{"formula": "rutile-type iridium oxide", "xc": "LDA", "volume [Å³ per atom]": 10.3, "measured": "volume 10.68 Å³/atom (diffraction)"}